First-principles data

Compound  Space group  Functional  Volume [Å^3/atom]  expt.
C$_{12}$H$_{16}$Cl$_2$N$_4$Ni  P2$_1$/c, monoclinic  r²SCAN+rVV10  9.8  -
C$_4$H$_4$ClN$_3$  P2$_1$/c, monoclinic  r²SCAN+rVV10  11.1  volume = 11.87 Å³/atom (294 K, diffraction)
Zr(H2PO4)(PO4)·2H2O  P21  r²SCAN+rVV10  11.2  volume = 11.48 Å³/atom (diffraction)
Ba$_2$NiAgN  P4/mmm, tetragonal  r²SCAN  24.0  -
Y4N2Se2S  C2/m  r²SCAN  22.3  -
La$_2$RhPdP$_2$O$_2$  P$\bar{4}$m2, tetragonal  r²SCAN  17.8  -
Hf$_8$MnPt$_2$  C2/m, monoclinic  r²SCAN  20.0  -
NaCSO$_3$Cl$_3$·H$_2$O  P2$_1$/c, monoclinic  r²SCAN+rVV10  14.9  volume = 15.99 Å³/atom (291 K, diffraction)
ScZrGe$_2$  P2/c, monoclinic  r²SCAN  18.9  -
CaPdGe$_2$  Cmcm, orthorhombic  r²SCAN  20.2  -
CsRbNa$_2$Br$_4$  P2/m, monoclinic  r²SCAN+rVV10  33.7  -
Zr$_4$SnGeC$_2$  P$\bar{6}$m2, hexagonal  r²SCAN  17.3  -
RbTlPuCl$_6$  Cc, monoclinic  r²SCAN+U  30.9  -
SrCo(SO4)2  R-3  r²SCAN+U  11.8  -
MgZrZn2  P4/mmm  r²SCAN  17.8  -
C$_{12}$H$_{20}$N$_2$O$_2$  P$\bar{1}$, triclinic  r²SCAN+rVV10  8.1  -